Calculated properties

Ra2Pd2Hg (Immm) was studied in r2SCAN, where its mass density equals 9.72 g/cm3, its decomposition energy (negative if stable) equals 51 meV per atom, its atomization energy per atom equals 2.80 eV atom⁻¹ and its density of states at the Fermi level equals 0.65 per eV per atom.
Within r2SCAN, RbB5C (P4mm) is found to have a mass density of 3.46 g/cm3, a decomposition energy (negative if stable) of -19 meV per atom and an atomization energy per atom of 5.73 eV atom⁻¹.
In the lab, Rb2PdCl6 (Fm-3m) shows a volume of 27.69 Å³/atom (diffraction). Rb2PdCl6 (P-3m1) was studied in r2SCAN+rVV10, where its average volume per atom equals 26.3 Å^3/atom.
delafossite LaCuO2 (R-3m) (temperature: 300) was studied in Boltzmann equation in PET-MAD, on a structure that the potential relaxed and DFT didn't, where its off-diagonal fraction κOD/κL at 300 K (phonon Boltzmann transport, MLFF) equals 1 %, its 4-phonon scattering normalised by total scattering for heat-transporting modes at 300 K (phonon Boltzmann equation, MLFF) equals 21 % and its κ-weighted median phonon MFP (MLIP, BTE, 300 K) equals 160.2 nm.